formula  space group  case  method  remark  result  experimental value
LiTi3S6  P-3m1  +2% biaxial strain in the (0001) plane  GFN1-xTB (tight binding)  doubtful: it relaxed to a cell whose proportions differ from the given one's by over 8%  DOS within ~0.2 eV of E_F 1.197 states/eV per atom; E_strain 4.898 meV per atom; average in-plane stress (tensile positive) 2.204 GPa  -
Rh2AgCu3  Pm  -  GGA-PBEsol  -  DOS within ~0.2 eV of E_F 0.833 states/eV per atom  -
HfNbN2  P3m1  -  GGA-PBEsol  -  DOS within ~0.2 eV of E_F 0.667 states/eV per atom; Fermi-surface average of v_F 2.839 10⁵ m/s  -
NiPd  R-3m  -  GGA-PBE  -  DOS within ~0.2 eV of E_F 1.611 states/eV per atom; Fermi-surface average of v_F 2.829 10⁵ m/s; spin polarisation in the vicinity of the Fermi level -78.03 %; largest single-site spin moment (m_max) 0.852 μB  -
CoBi2FeO6  C2/m  -  GGA-PBEsol  -  DOS within ~0.2 eV of E_F 0.586 states/eV per atom; spin polarisation in the vicinity of the Fermi level -70.98 %  -
NbWMo2  Pm  +1.5% isotropic strain within the (001) plane  GGA-PBE  -  DOS within ~0.2 eV of E_F 0.443 states/eV per atom; E_strain 7.809 meV per atom; average in-plane stress (tensile positive) 5.463 GPa  -
PbFe2SnO6  Fm-3m  -  GGA-PBE  -  DOS within ~0.2 eV of E_F 0.386 states/eV per atom; spin polarisation in the vicinity of the Fermi level -2.70 %; largest single-site spin moment (m_max) 2.724 μB  -
LuO2  P4/nmm  -  r²SCAN  -  DOS within ~0.2 eV of E_F 0.310 states/eV per atom  -
Fe4CoNi3  P4mm  -  GGA-PBEsol  -  DOS within ~0.2 eV of E_F 1.013 states/eV per atom; spin polarisation in the vicinity of the Fermi level -42.01 %; largest single-site spin moment (m_max) 2.450 μB  -
Pd6AlBBi  P-6  -1.2% strain applied along the [0001] axis  GGA-PBEsol  -  DOS within ~0.2 eV of E_F 0.311 states/eV per atom; E_strain 0.785 meV per atom; uniaxial stress (tension positive) -1.492 GPa  -
WHfSTe3  P3m1  -  optB88-vdW  -  DOS within ~0.2 eV of E_F 0.250 states/eV per atom  -
KPd2As2  P4/mmm  -  GGA-PBE  -  DOS within ~0.2 eV of E_F 0.627 states/eV per atom; Voigt–Reuss–Hill shear modulus 19.78 GPa; polycrystalline Young's modulus (Hill) 51.13 GPa; C11 108.0 GPa; C12 20.78 GPa; C13 24.81 GPa  -
platinum silicide (PtSi)  Pmmn  in the unit cell of NiSi  GGA-PBEsol  -  DOS within ~0.2 eV of E_F 0.093 states/eV per atom; Voigt–Reuss–Hill shear modulus 147.0 GPa; polycrystalline Young's modulus (Hill) 406.1 GPa; Hill-averaged Poisson ratio 0.382; longitudinal wave velocity of the polycrystalline aggregate 6.844 km/s; polycrystalline transverse sound velocity 2.995 km/s  -
AgCrZrTe4  P2/m  -  r²SCAN  doubtful  DOS within ~0.2 eV of E_F 0.112 states/eV per atom; spin polarisation in the vicinity of the Fermi level 46.00 %  -
Sc2AuGaGe2  Pmm2  -  vdW-DF  -  DOS within ~0.2 eV of E_F 0.544 states/eV per atom  -
Co2PtSi6  P-3m1  -  GGA-PBE  -  DOS within ~0.2 eV of E_F 0.255 states/eV per atom  -
NiMn  R-3m  -  DFT-LDA  -  DOS within ~0.2 eV of E_F 1.576 states/eV per atom; Fermi-surface average of v_F 2.937 10⁵ m/s  -
CaF2-type cobalt disilicide  -  +0.75% isotropic strain within the (001) plane  GGA-PBE  -  DOS within ~0.2 eV of E_F 0.353 states/eV per atom; Fermi-surface average of v_F 7.295 10⁵ m/s; E_strain 0.811 meV per atom; average in-plane stress (tensile positive) 1.411 GPa  -
RuOS  Cmmm  -  GGA-PBE  -  DOS within ~0.2 eV of E_F 0.676 states/eV per atom  -
V2Ti2CN  Pm  -  GGA-PBE  -  DOS within ~0.2 eV of E_F 0.589 states/eV per atom  -
fcc silver  -  -  DFT-LDA  -  DOS within ~0.2 eV of E_F 0.251 states/eV per atom; Fermi-surface average of v_F 14.75 10⁵ m/s; Voigt–Reuss–Hill shear modulus 39.58 GPa; polycrystalline Young's modulus (Hill) 108.2 GPa; C11 160.9 GPa; C12 123.0 GPa  shear modulus 28 GPa (approximate), Young's modulus 75.8 GPa (fcc, average), C11 124 GPa (single crystal, 300 K), C12 93.67 GPa (300 K, adiabatic)
WP  P-6m2  on the lattice of NbP  PW91  -  DOS within ~0.2 eV of E_F 0.453 states/eV per atom; Fermi-surface average of v_F 5.956 10⁵ m/s  -
Tl2MnCoBr6  P-3m1  +0.75% isotropic strain within the (0001) plane  GGA-PBE  -  DOS within ~0.2 eV of E_F 0.702 states/eV per atom; largest single-site spin moment (m_max) 4.239 μB; E_strain 0.200 meV per atom; average in-plane stress (tensile positive) 0.193 GPa  -
AuNiPdSn  P3m1  -3% biaxial strain in the (11-20) plane  revPBE  doubtful: the k-mesh, or the interpolation on it, may be too coarse  DOS within ~0.2 eV of E_F 0.493 states/eV per atom  -